tetragonal BiPd5Se2 (#139) / r2SCAN+D3(BJ) / density of states within about 0.2 eV of the Fermi level: 0.474 states/eV per atom
rhombohedral Mo3N2(10-11) surface (#167), t_film = 4.2 Å / HSE06 / density of states within about 0.2 eV of the Fermi level: 0.343 states/eV per atom
MgLu2Ge2 (P4/mbm), (100) surface, 7.1 Å film / HSE06 (remark: doubtful) / density of states within about 0.2 eV of the Fermi level: 0.258 states/eV per atom
SrNiCu2 (R-3m), (10-10) surface, 3.6 Å film / PBEsol / density of states within about 0.2 eV of the Fermi level: 0.963 states/eV per atom
Mo3Cr (P4/mmm), (110) surface, 8.7 Å film / HSE06 / density of states within about 0.2 eV of the Fermi level: 0.592 states/eV per atom
orthorhombic PdTa2(100) surface (#69), t_film = 12.7 Å / rev-vdW-DF2 / density of states within about 0.2 eV of the Fermi level: 0.912 states/eV per atom
PuSb (Fm-3m) / PBEsol / density of states within about 0.2 eV of the Fermi level: 4.207 states/eV per atom / mean Fermi velocity: 0.672 10⁵ m/s / spin polarisation near the Fermi level: 97.26 % / largest spin moment on one atom: 4.842 μB; vs experimental value: ordered moment 0.75 μB (single crystal, for Pu, neutron diffraction)
Au2Zn3 (P-3m1), (0001) surface, 10.6 Å film / PBEsol (remark: doubtful) / density of states within about 0.2 eV of the Fermi level: 0.308 states/eV per atom
CaMgBi, (100) film, about 9 Å thick (on the ordered crystal's own axes) / r²SCAN / density of states within about 0.2 eV of the Fermi level: 0.314 states/eV per atom
GeMgTa, slab cut parallel to the (001) plane, around 14 Å in thickness, indices relative to the ordered structure's axes / PBEsol+SOC / density of states within about 0.2 eV of the Fermi level: 0.571 states/eV per atom
monoclinic GeSc5Se5(100) surface (#12), t_film = 5.7 Å / HSE06 / density of states within about 0.2 eV of the Fermi level: 0.225 states/eV per atom
rhombohedral PSeYZr(11-20) surface (#160), t_film = 5.7 Å / PBEsol / density of states within about 0.2 eV of the Fermi level: 0.551 states/eV per atom
Hf2Se, slab cut parallel to the (0001) plane, thickness: approx. 12 Å / PBEsol / density of states within about 0.2 eV of the Fermi level: 1.228 states/eV per atom
tetragonal B2CNdRh2(100) surface (#139), t_film = 5.7 Å / PBEsol / density of states within about 0.2 eV of the Fermi level: 1.169 states/eV per atom / spin polarisation near the Fermi level: 70.37 % / largest spin moment on one atom: 3.143 μB
VMn2Ga (Fm-3m) / LDA+SOC (remark: doubtful) / density of states within about 0.2 eV of the Fermi level: 0.935 states/eV per atom / largest spin moment on one atom: 1.449 μB / largest orbital moment on one atom, in size: 0.037 μB; vs experimental value: ordered moment 1.28 μB (for Mn, with roughly 8% anti-site disorder, at 6 K, by neutron diffraction)
rhombohedral Ba2Ga6PdPt(11-20) surface (#166), t_film = 13.1 Å / r2SCAN+SOC (remark: doubtful: the cells may differ in a second way, such as a distortion that only some of them made, so their differences needn't come from the stated change) / density of states within about 0.2 eV of the Fermi level: 0.306 states/eV per atom
tetragonal BiO2Tb2(100) surface (#139), t_film = 7.7 Å / PBEsol / density of states within about 0.2 eV of the Fermi level: 2.791 states/eV per atom / spin polarisation near the Fermi level: -93.70 % / largest spin moment on one atom: 5.791 μB
AgPdSn2, slab cut parallel to the (11-20) plane, ~10 Å thick, outermost Sn replaced by Bi / BEEF-vdW / density of states within about 0.2 eV of the Fermi level: 0.424 states/eV per atom
orthorhombic Au5Ta(010) surface (#38), t_film = 4.2 Å / PBEsol / density of states within about 0.2 eV of the Fermi level: 0.578 states/eV per atom
hexagonal AsLa2Ni2P (#187) / GAM / density of states within about 0.2 eV of the Fermi level: 0.704 states/eV per atom
HfZr2TiN4 (P-6m2), (11-20) surface, 4.6 Å film / r²SCAN / density of states within about 0.2 eV of the Fermi level: 0.621 states/eV per atom
tetragonal CdDy2Pd2 (#127) / PBEsol+U / density of states within about 0.2 eV of the Fermi level: 0.589 states/eV per atom / spin polarisation near the Fermi level: 5.39 % / largest spin moment on one atom: 5.048 μB
trigonal NbW2(10-10) surface (#164), t_film = 7.8 Å / r²SCAN / density of states within about 0.2 eV of the Fermi level: 0.889 states/eV per atom
MnCoGa (I4mm), (110) surface, 10.4 Å film / PBEsol / density of states within about 0.2 eV of the Fermi level: 0.486 states/eV per atom / spin polarisation near the Fermi level: 26.78 % / largest spin moment on one atom: 3.314 μB